DFT results

monoclinic GaInO₃ (Cm, monoclinic), neutral gallium vacancy (VGa) (4-fold site), periodic cell with 30 atoms; PBEsol; total magnetic moment per cell 3 Bohr magnetons; largest local magnetic moment (spin contribution) 0.564 Bohr magnetons
orthorhombic titanium monosilicide (100) surface (Cmmm, orthorhombic), 5.4 Å thin film; PBE; surface energy σ 1.7 J/m2
Mg2Zn3O5 (Imm2), neutral O interstitial, 30-atom cell; PBEsol; calculated maximum bandgap in the neighbourhood of the Fermi energy 1.529 eV; calculated ε(lowest unoccupied) − ε(highest occupied) 1.529 eV [expt.: Zn0.6Mg0.4O (alloy, wurtzite, P63mc): optical gap 4.35 eV (film, 298 K, approximate, excitonic absorption edge, barrier layers, optical transmittance)]
B2 MnNi (110) surface, 4.1 Å thin film; PBEsol; density of states within about 0.2 eV of the Fermi energy 0.648 states/eV per atom; spin polarization near the Fermi level -24.57 %; largest local magnetic moment (spin contribution) 3.599 Bohr magnetons
YMg₂ Laves phase (10-10) surface, 10.4 Å thin film; r2SCAN; work function 3.4 eV
rhombohedral AlGaO₃ (R32, rhombohedral); PBE+D3; calculated maximum bandgap in the neighbourhood of the Fermi energy 4.107 eV; calculated ε(lowest unoccupied) − ε(highest occupied) 4.107 eV [expt.: AlGaO3 (alloy, R-3c): band gap 6.45 eV (film, XPS energy-loss onset)]
CuAu-ordered Ga₀.₅Al₀.₅As, germanium replacing arsenic (GeAs), substitution level 1/16; PBEsol (remark: doubtful: it includes the strain energy of another functional's geometry); energy of substitution 1.4 eV
rhombohedral NbTiC₂ (R-3m, rhombohedral); PBEsol; density of states within about 0.4 eV of the Fermi energy 0.312 states/eV per atom
orthorhombic antimony triselenide (Pnma, orthorhombic), isolated sheet, number of layers: 2; PBE0@PBE; calculated band gap 1.8 eV [expt.: bulk Sb2Se3 (orthorhombic, Pnma): band gap 1.2 eV (0 K, approximate)]
orthorhombic NbTa₂CN₂ (010) surface (Amm2, orthorhombic), 13.7 Å thin film; LDA; density of states within about 0.2 eV of the Fermi energy 0.419 states/eV per atom
orthorhombic ordered Sn₀.₅Ge₀.₅Se₀.₅Te₀.₅ (Pmc2₁, orthorhombic), isolated sheet, number of layers: 4; HSE06@PBE; calculated band gap 1.0 eV
baddeleyite-type hafnia (001) surface, 10.3 Å thin film; HSE03; E_vac − E_CBM 3.1 eV [expt.: HfO2 (phase not stated): electron affinity 2.7 eV]